Computed values

1. CoPtNi [No. 44], (010) facet, film thickness 7.2 Å: EAM (force field) surface energy γ 2.40 J/m2
2. Hg2SiO4 [Fddd], sheet, 2 layers: LAK CBM depth below vacuum 3.97 eV
3. Hf₃ZrN₄ [No. 123], O replacing N (next to 2 Hf and 4 Zr), 1 in every 16 substituted: DFT-r2SCAN D(E) averaged from about 0.4 eV below to about 0.4 eV above E_F 0.320 states/eV per atom
4. BaAl₄, (100)-oriented film, ca. 9 Å thick, outermost aluminum exchanged for zinc: DFT-PBE D(E) averaged from about 0.2 eV below to about 0.2 eV above E_F 0.564 states/eV per atom
5. La₄N₂S₃ [No. 58], (100) facet, film thickness 13.6 Å: HSE03 CBM depth below vacuum 2.37 eV
6. AuBr [No. 138], two-dimensional crystal, layer count 1: HSE06@PBE ionization energy 5.85 eV
7. Sb₂Se₂Te, two-dimensional crystal: DFT-PBEsol CBM depth below vacuum 4.70 eV
8. γ-GaSe [R3m], sheet, 2 layers: PBE+D3(BJ) CBM depth below vacuum 3.98 eV; vs measured: GaSe (phase not stated): electron affinity = 3.35 eV
9. HfZrTiN₃ [No. 156], Bi replacing Hf, 1 in every 4 substituted: DFT-r2SCAN lattice constant a 3.211 Å, c lattice constant 7.732 Å, mean dopant-site bond length (CN = 6) 2.378 Å, ΔV_atom/V_atom 3.900 %
10. LaSbTe [P4/nmm], (100) surface, 8.7 Å film: DFT-PBEsol surface energy γ 0.80 J/m2
11. TaC [P63mc], (11-20) surface, 3.4 Å film: DFT-PBE surface energy γ 2.13 J/m2; vs measured: TaC (phase not stated): mean surface energy = 1.29 J/m² (1373 K)
12. Na₂Re₂AsP [No. 99], Te replacing P, +3% biaxial strain in the (001) plane, 1/4 doping: DFT (LDA) D(E) averaged from about 0.4 eV below to about 0.4 eV above E_F 0.482 states/eV per atom
13. BaPtP [P213], Te substituting for P, 1 in 8: r2SCAN+rVV10 D(E) averaged from about 0.4 eV below to about 0.4 eV above E_F 0.389 states/eV per atom
14. WB4 [Immm], under +1.5% of biaxial strain in the (001) plane: DFT-PBE D(E) averaged from about 0.4 eV below to about 0.4 eV above E_F 0.105 states/eV per atom
15. orthorhombic GeS, two-dimensional crystal, N = 4 layers: rev-vdW-DF2 ionization energy 5.08 eV; vs measured: GeS (orthorhombic layered, Pnma): ionisation energy = 5.74 eV (XPS)
16. NbVO₅ [No. 8], (010) facet, film thickness 5.5 Å: DFT-r2SCAN CBM depth below vacuum 4.72 eV
17. Mo3CrN4 [P-3m1], neutral O interstitial, 32-atom cell: PBEsol+U D(E) averaged from about 0.4 eV below to about 0.4 eV above E_F 0.338 states/eV per atom, degree of spin polarisation around E_F -9.50 %, net magnetic moment of the simulation cell (spin only) 8.463 Bohr magnetons, largest on-site spin moment 3.008 Bohr magnetons
18. BN [No. 42], two-dimensional crystal, N = 2 layers: HSE06@PBE ionization energy 6.55 eV
19. TaWSe₄ [No. 59], two-dimensional crystal, layer count 1: PBE+D3(BJ) mean nearest-neighbour (NN) spacing 2.557 Å, out-of-plane distance between the outermost atoms 3.412 Å, lattice constant a 3.367 Å, unit cell dimension b 5.843 Å
20. θ-Al2O3 [C2/m]: r2SCAN+rVV10 (remark: doubtful: it includes the strain energy of another functional's geometry) formation energy -3.39 eV/atom; vs measured: Al2O3 (phase not stated): formation enthalpy = -1676 kJ/mol (298.15 K)
21. Ni₂GeSi [No. 25], (110) facet, film thickness 9.1 Å: vdW-DF-cx (remark: doubtful: it includes the strain energy of another functional's geometry) surface energy γ 1.23 J/m2
22. CoAg, (11-20) film, about 8 Å thick: RPBE magnetic moment 0.84 μB/atom
23. Pt₂B [No. 194]: DFT-PBE lattice constant a 2.939 Å, c lattice constant 10.42 Å
24. sphalerite-type CdTe, neutral missing Cd atom, simulation box of 32 atoms: DFT-PBE (remark: doubtful: the moment doesn't fit the electron count, so bands are partly filled on this k-mesh) net magnetic moment of the simulation cell (spin only) 0.850 Bohr magnetons, largest on-site spin moment 0.059 Bohr magnetons